Calculated properties

1. KSb3O4Cl2 [Amm2]: r2SCAN+rVV10 net magnetization 0.00 μ_B/atom
2. Pb8Ti8O23 [Pm]: r2SCAN net magnetization 0.00 μ_B/atom
3. Cs2TcF6 [P-3m1]: r2SCAN net magnetization 0.00 μ_B/atom
4. TiSn2O4 [P42/mbc]: r2SCAN+U net magnetization 0.00 μ_B/atom
5. Na5Ca2 [R-3m]: PBEsol net magnetization 0.00 μ_B/atom
6. Mg2Pd7Hg3 [I4/mmm]: r2SCAN net magnetization 0.00 μ_B/atom
7. Ba2HgO3 [R-3m]: HSE06 net magnetization 0.00 μ_B/atom
8. BaSnS2 [P21/c]: r2SCAN+rVV10 net magnetization 0.00 μ_B/atom
9. Y5Si2Sb2 [Cmce]: r2SCAN net magnetization 0.00 μ_B/atom
10. BaSrTi2O6 [P4/mmm]: r2SCANh net magnetization 0.00 μ_B/atom
11. La4Te2I3 [P-3m1]: HSE06+D3 net magnetization 0.00 μ_B/atom
12. SmPt3H3 [P63/mmc]: HSE06+D3 (remark: 4f moments left out) net magnetization 0.00 μ_B/atom
13. YTiSbO6 [P312]: r2SCAN net magnetization 0.00 μ_B/atom
14. Ba3SrMo4O16 [P1]: r2SCAN+U net magnetization 0.00 μ_B/atom
15. GdTiO3 [Pnma]: r2SCAN net magnetization 1.20 μ_B/atom [measured: saturation moment per atom 1.216 μB (single crystal, 5 K, vibrating-sample magnetometry at 9 T)]
16. Gd3CuO6 [Ia-3]: r2SCAN+U net magnetization 1.90 μ_B/atom